DFT results

Compound, Space group, experiment, Theory, Remark, Volume per atom [Å³ per atom]
rutile SnO2, -, volume 11.91 Å³/atom (diffraction), DFT (PBEsol), -, 12.2
orthorhombic Br1 Cu1 Se3, "Pmna, orthorhombic", volume 24.80 Å³/atom (diffraction), optB88-vdW, -, 25.7
cubic Ce1 Sn3, "Pm-3m, cubic", volume 26.14 Å³/atom (diffraction), vdW-DF2, -, 30.3
cubic KNbO3, -, KNbO3 (P4mm): volume 12.98 Å³/atom (diffraction), RPBE, -, 13.4
tetragonal Hg2 Pt1, "P4/mmm, tetragonal", volume 21.33 Å³/atom (diffraction), HSEsol, -, 21.6
Ag5IO6, R-3c, volume 13.63 Å³/atom (diffraction), vdW-DF-cx, -, 13.4
ZrCl3, P63/mcm, ZrCl3 (C2/m): volume 40.84 Å³/atom (diffraction), vdW-DF-cx, -, 27.1
CsNO3, P31, volume 18.00 Å³/atom (diffraction), DFT (PBE), -, 19.1
orthorhombic Cd1 Cs2 Se8 Sn3, "P212121, orthorhombic", "volume 33.44 Å³/atom (293 K, diffraction)", B3LYP, it relaxed far from the starting structure, 41.8
reedmergnerite (NaSi3BO8), -, volume 11.33 Å³/atom (diffraction), optB86b-vdW, -, 11.4
ScCo2, Fd-3m, volume 13.63 Å³/atom (diffraction), HSEsol, -, 14.2
Rb5Li6B11O22, C2, "volume 12.34 Å³/atom (153 K, diffraction)", AM05, -, 12.7